trigonal TiSnTe4 (titanium tin telluride) [P3m1], biaxially strained by +1.5% in the (0001) plane | rVV10 (remark: without LO-TO splitting) | top zone-centre optical mode 208 1/cm
Mg2Si [Fm-3m], at 3 GPa | DFT-LDA (remark: without LO-TO splitting) | top zone-centre optical mode 312 1/cm [observed: Mg2Si (Fm-3m) at ambient pressure: highest zone-centre phonon 267 cm⁻¹ (at 300 K)]
hexagonal ordered V2Si0.5Sn0.5C [P-6m2], lattice fixed to that of V4GaSnC2 | r2SCAN meta-GGA (remark: without LO-TO splitting) | top zone-centre optical mode 646 1/cm
CdMgSSe [P3m1] | DFT (PBEsol) (remark: without LO-TO splitting) | top zone-centre optical mode 362 1/cm
n = 2 Ruddlesden–Popper Sr3Ti2O7, shear strain of +0.75% between the [100] and [001] directions | r2SCAN meta-GGA (remark: without LO-TO splitting) | top zone-centre optical mode 689 1/cm
Cd2HgSeTe2 [C2] | r2SCAN meta-GGA (remark: without LO-TO splitting) | top zone-centre optical mode 183 1/cm
rhombohedral CrGeF6 [R-3] | MACE-MPA-0 (machine-learned potential) (remark: doubtful: this method may have relaxed the cell to another structure than the given one; without LO-TO splitting) | top zone-centre optical mode 599 1/cm
NbAsS [Immm], -3% uniaxial strain along [001] | DFT (PBEsol) (remark: without LO-TO splitting) | top zone-centre optical mode 325 1/cm
orthorhombic ordered MgS0.5Se0.25Te0.25 [Amm2] | PBEsol+D3(BJ) (remark: without LO-TO splitting) | top zone-centre optical mode 347 1/cm
cubic Ag3VTe4 (silver vanadium telluride) [P-43m], biaxially strained by +1% in the (110) plane | DFT (PBEsol) (remark: without LO-TO splitting) | top zone-centre optical mode 258 1/cm
orthorhombic ScNbO4 (scandium niobate) [Pnc2] | r2SCAN meta-GGA (remark: without LO-TO splitting) | top zone-centre optical mode 844 1/cm
orthorhombic tridymite (silica) [C2221], biaxially strained by -1% in the (100) plane | DFT (PBEsol) (remark: without LO-TO splitting) | top zone-centre optical mode 1240 1/cm [observed: unstrained SiO2 (P42/mnm): highest zone-centre phonon 966.2 cm⁻¹ (Raman)]